DFT results

Formula; Space group; Case; Theory; Remark; Magnetic moment [μB/atom]; observed
EuI2; Pnma; -; DD-r²SCANH; -; 2.3; -
cesium hexafluoroosmate(V); R-3m; uniaxial strain ∥ [1-100]: -0.5%; AM05; -; 0.4; -
NdCu2BiO2Se2; P4mm; -; r²SCAN+SOC; -; 0.4; -
Co2Ni2Cu; R3m; -; DFT (PBEsol); -; 0.9; -
Ti5Co4Ag; P4/mmm; under uniaxial strain of +1.5% in the [110] direction, other dimensions fixed; DFT (r2SCAN); doubtful; 0.5; -
NdNiAl2; Cmcm; uniaxial strain ∥ [001]: -1%; DFT (r2SCAN); -; 0.9; -
CsScMnI6; P312; (0001) biaxial strain, ε = +1.5%; DFT (r2SCAN); -; 0.6; -
MnS6F2; C2/m; (010) biaxial strain, ε = -1.2%; M11; -; 0.6; -
barium iron niobate; Fm-3m; -; DFT (r2SCAN); -; 0.5; -
Ir3Ga; Fm-3m; -; LAK; -; 0.7; -
Sr2Au2CoO2Se2; I4/mmm; -; r²SCAN-L; -; 0.3; -
Sr2MnNbO6; Fm-3m; started as Fm-3m; DFT-LDA; -; 0.3; -
LiFe3C; Pm-3m; -; DFT (PBEsol); -; 1.0; -
CuCr2S4; I41/amd; -1% biaxial strain in the (001) plane; DFT (PBEsol); -; 0.7; unstrained CuCr2S4 (normal spinel, Fd-3m): saturation moment per atom 0.654 μB
V3Si5C8; P3m1; in the Ta3Si5C8 lattice; DFT (r2SCAN); -; 0.2; -
Ti3CrC4; R-3m; -; DFT-LDA; -; 0.0; -
Fe5Co6Ga; Cmmm; +0.75% shear strain between [001] and [010]; DFT (r2SCAN); -; 2.1; -
CoNi4; R-3m; uniaxial strain ∥ [0001]: +2.4%; DFT (PBEsol); -; 0.8; -
Fe5Al3; Cmmm; -1.5% uniaxial strain along [001]; DFT (PBEsol); -; 0.4; -
NpRu2Si2; I4/mmm; -; rMS-RPBEl; -; 0.6; -
MnNiAl2; P4/mmm; -; GAM; -; 0.8; Ni0.5Mn0.5Al (alloy, Pm-3m): saturation moment per atom 0.385 μB (4 K, vibrating sample magnetometry)
TlCrF6; R-3; (0001) biaxial strain, ε = -0.75%; SOGGA11-X; -; 0.4; -
Hf2VSSe5; P3m1; -; DFT-LDA; -; 0.1; -
Ce2AgAuSi2; P3m1; -; DFT (r2SCAN); -; 0.3; -
Pd2Cu3Ni2; R3m; -; DFT (PBEsol); -; 0.1; -
MnBPb; P21/m; -; DFT-LDA; -; 1.0; -
EuCuSF; P4/nmm; uniaxial strain ∥ [001]: +1%; DFT-LDA; -; 1.8; -
PbVO3; P21/m; -; BEEF-vdW; -; 0.2; -
CoAg4Cu3; P3m1; (10-10) biaxial strain, ε = +0.75%; DFT-LDA; -; 0.2; -
Sc4TiTe3; Pm-3m; -; DFT (PBEsol); doubtful; 0.2; -
Ta4FeCu3; P4/mmm; in the Zr4FeCu3 lattice; DFT (r2SCAN); -; 0.2; -
Ag2Cu2O3; I41/amd; P = 9 GPa; PBEsol+SOC; doubtful; 0.1; -